Task: estimate the PBEsol result for TaNiGa (P-62m).
Answer: lowest ω_opt(Γ) (< 0 if imaginary) 75.38 1/cm

Task: estimate the HISS result for a (0 1 0)-oriented surface of HfVO4 (#14) (t_film = 7.7 Å).
Answer: computed VBM–CBM gap 1.99 eV

Q: What does PBEsol+D3(BJ) give for a (0 1 0)-oriented surface of In3Ga2AsSb4 (#8) (t_film = 4.4 Å)?
A: The computed smallest direct gap is 1.385 eV.

Task: estimate the SevenNet-l3i5 (machine-learned potential) result for a neutral In vacancy (VIn) (12-fold site) in SmCoIn5 (#123) (28-atom supercell, elemental reference states) (remark: not the ground state).
Answer: E_form 0.69 eV

Task: estimate the r²SCAN result for the (10-11) surface of Ti2Ni2Zn3 (R-3m) (10.7 Å film).
Answer: D(E) averaged from about 0.2 eV below to about 0.2 eV above EF 0.577 states/eV per atom

Task: estimate the LDA result for a neutral Rh-on-Zr antisite in HfZrMoRh (F-43m) (32-atom cell, from the pure elements) (remark: doubtful: it includes the strain energy of another functional's geometry).
Answer: E_form 1.31 eV

Task: estimate the GW (G0W0 from r²SCAN) result for InGa7AsP7 (Pmm2) (close pair).
Answer: computed largest energy gap near the Fermi level 2.099 eV and computed occupied-unoccupied gap 2.099 eV

Task: estimate the HISS result for neutral vanadium on the Nb site (site 2 of 2) in VNbO4 (#8) (supercell of 36 atoms).
Answer: net spin magnetic moment per cell 12 μ_B and max. atomic spin moment ms 1.555 μ_B

Task: estimate the HSE06 result for a neutral Ga vacancy (VGa) (site 1 of 3) in Sc2RhGa8 (#123) (33-atom supercell, elemental reference states) (remark: doubtful: it includes the strain energy of another functional's geometry).
Answer: E_form 0.77 eV

Q: What does HSE06 give for CuMoO4 (#15)?
A: The max. atomic spin moment ms is 0.736 μ_B.

Q: What does HSE06+D3(BJ) give for a neutral Se vacancy (VSe) in ZrNbSe2Te2 (#10) (supercell of 24 atoms)?
A: The D(E) averaged from about 0.4 eV below to about 0.4 eV above EF is 0.328 states/eV per atom.

Q: What does PBEsol give for antifluorite Li2S (Fm-3m)?
A: The cell parameter a is 5.655 Å.
Measurements on Li2S (Fm-3m) find a = 5.71 Å (fluorite, X-ray diffraction).

Q: What does r²SCAN give for a (0 0 1)-oriented surface of arsenopyrite-type FeAsSe (t_film = 10.8 Å)?
A: The computed VBM–CBM gap is 0.16 eV.
Experimentally, bulk FeAsSe (P21/c) has a band gap of 0.6 eV (Arrhenius slope of resistivity).

Task: estimate the PBEsol result for Ag2InAsSe4 (#39).
Answer: V/N 26.5 Å3/atom

Q: What does MS1 give for a (1 1 0)-oriented surface of La2H5 (#141) (t_film = 9.7 Å)?
A: The workfunction is 1.55 eV.

Q: What does N12 give for Ta substituting for Gd (site 1 of 3) in monoclinic Gd2O3 (C2/m) (1 in 12) (remark: doubtful: it includes the strain energy of another functional's geometry)?
A: The ΔE_sub is 3.51 eV.